First-principles data

| crystal | symmetry | system | experiment | functional | atomic volume [Å³/atom] |
|---|---|---|---|---|---|
| fluorite-type silicon dioxide | Fm-3m | - | SiO2 (P3221): volume 12.56 Å³/atom (diffraction) | GGA-PBEsol | 7.8 |
| AlB2-type niobium diboride | P6/mmm | - | - | vdW-DF-C09 | 9.2 |
| BP (boron monophosphide) | P-6m2 | - | BP (F-43m): volume 11.77 Å³/atom (diffraction) | SevenNet-l3i5 (machine-learned potential) | 10.9 |
| KF | Fm-3m | - | volume 19.11 Å³/atom (diffraction) | PBE+D3(BJ) | 19.2 |
| BInNSb | R3m | - | - | GGA-PBEsol | 17.1 |
| rock-salt BaSe | Fm-3m | - | volume 35.94 Å³/atom (diffraction) | PBE+D3(BJ) | 35.8 |
| c-boron nitride | - | - | volume 5.91 Å³/atom (diffraction) | r²SCAN | 5.9 |
| zincblende cadmium(II) telluride | - | (001) biaxial strain, ε = +0.5% | unstrained CdTe (F-43m): volume 34.01 Å³/atom (diffraction) | Stillinger-Weber (force field) | 34.1 |